Calculated properties

When wolframite-type MgWO4 (P2/c) is calculated with r²SCAN, the shear modulus G is 67 GPa and the E-modulus is 175 GPa.

When Cs12LiAg5BiTa5Te24 (#22) is calculated with r²SCAN, the shear modulus G is 6 GPa and the E-modulus is 15 GPa.

We ran r²SCAN on Sc3Ga5O12 (scandium gallium oxide) (#230) and found that its shear modulus G is 86 GPa and its E-modulus is 223 GPa.

As measured, NbCr2 (Fd-3m) has a shear modulus of 79.6 GPa (experiment quoted from Chu et al. 1995) and a Young's modulus of 220 GPa (Laves, 298 K, approximate value). We ran r²SCAN on C15 NbCr2 (Fd-3m) and found that its shear modulus G is 64 GPa and its E-modulus is 177 GPa.

When Ba8AcZn3Ta6O27 (#162) is calculated with r²SCAN, the shear modulus G is 70 GPa and the E-modulus is 183 GPa.

When Sr3GaTe4 (strontium gallium telluride) (#166) is calculated with r²SCAN, the shear modulus G is 18 GPa and the E-modulus is 45 GPa.

When CeZr6Sn16TcO48 (P-31m) is calculated with r²SCAN, the shear modulus G is 96 GPa and the E-modulus is 248 GPa.

When Cu31Zn6Ga14 intermetallic (#160) is calculated with r²SCAN, the shear modulus G is 67 GPa and the E-modulus is 173 GPa.

When Sm3AlO6 (samarium aluminum oxide) (#148) is calculated with r2SCAN+rVV10, the shear modulus G is 58 GPa and the E-modulus is 154 GPa.

When BaPtGe (barium platinum germanide) (#198) is calculated with r²SCAN, the shear modulus G is 25 GPa and the E-modulus is 67 GPa.

We ran r2SCAN+rVV10 on NbMoTe3I (C2/m) and found that its shear modulus G is 17 GPa and its E-modulus is 44 GPa.

When SiN2 (Pa-3) is calculated with r2SCAN+rVV10, the shear modulus G is 372 GPa and the E-modulus is 827 GPa.

When BaSn2TeSe2 (#164) is calculated with r2SCAN+rVV10, the shear modulus G is 25 GPa and the E-modulus is 64 GPa.

When ScTi6Ru7 intermetallic (#148) is calculated with r²SCAN, the shear modulus G is 110 GPa and the E-modulus is 281 GPa.

When Sm2Zr2O5S2 (#139) is calculated with r²SCAN, the shear modulus G is 54 GPa and the E-modulus is 144 GPa.

We ran r2SCAN+U+rVV10 on CuTcO4 (copper technetium oxide) (#227) and found that its shear modulus G is 12 GPa and its E-modulus is 34 GPa.